{"compound": "Ba4Cu3ScO9", "space_group": "Pm-3n", "system": "at 600 K", "method": "DFT-r2SCAN", "remark": "metallic, and in good metals electrons carry most of the heat; the lattice part leaves out scattering by electrons, so may be too high", "lattice heat conductivity [W/mK]": 2.3, "phonon thermal conductivity of the isotopically pure crystal [W/mK]": 2.3, "lattice thermal conductivity of a polycrystal with 100 nm grains [W/mK]": 1.9, "lattice component of thermal diffusivity [mm²/s]": 0.84, "isochoric heat capacity per unit volume [MJ/(m³ K)]": 2.69, "C_v-weighted anharmonic phonon linewidth as % of frequency": 5.8}
{"compound": "ordered MgSnAs0.5P1.5", "space_group": "C2", "method": "r2SCAN+rVV10", "1D u_rms(Mg) at 0 K [Å]": 0.061, "1D u_rms(Sn) at 0 K [Å]": 0.039, "1D u_rms(As) at 0 K [Å]": 0.044, "1D u_rms(P) at 0 K [Å]": 0.052}
{"compound": "Ba2O(SO4)", "space_group": "C2/m", "method": "DFT-r2SCAN", "energy above hull (E_hull) [meV/atom]": 28, "cohesive energy of the solid [eV atom⁻¹]": 5.16, "calculated density [g/cc]": 4.54}
{"compound": "AgCuInGaTe4", "space_group": "I-4", "system": "temp. 300 K", "method": "r2SCAN+rVV10", "lattice heat conductivity [W/mK]": 3.6, "phonon thermal conductivity of the isotopically pure crystal [W/mK]": 3.6, "lattice thermal conductivity of a polycrystal with 100 nm grains [W/mK]": 1.7, "lattice component of thermal diffusivity [mm²/s]": 2.7, "isochoric heat capacity per unit volume [MJ/(m³ K)]": 1.34, "C_v-weighted anharmonic phonon linewidth as % of frequency": 2.0}
{"compound": "lanthanum diarsenide", "space_group": "Cc", "method": "DFT-r2SCAN", "average volume per atom [Å^3/atom]": 25.6, "measured": "volume = 24.90 Å³/atom (295 K, diffraction)"}
{"compound": "lead zirconate", "space_group": "Amm2", "method": "DFT-r2SCAN", "powder d_eff [pm/V]": 3.77, "maximum second-order NLO coefficient d for co-polarized fundamental and SH waves [pm/V]": 6.28, "Miller's delta [pm/V]": 0.042}
{"compound": "tetragonal barium yttrium tantalate", "method": "DFT-r2SCAN", "percent change in lattice parameter a per 1% change in volume": 0.36, "percentage lattice strain Δc/c at 1% volume dilatation": 0.29}
{"compound": "FeBr2·4H2O", "space_group": "P21/c", "method": "r2SCAN+U+rVV10", "vibrational free energy at 50 K [meV/atom]": 184, "vibrational free energy at 100 K [meV/atom]": 182, "vibrational free energy at 200 K [meV/atom]": 171, "vibrational free energy at 298 K [meV/atom]": 155, "vibrational free energy at 600 K [meV/atom]": 75, "vibrational free energy at 1000 K [meV/atom]": -73}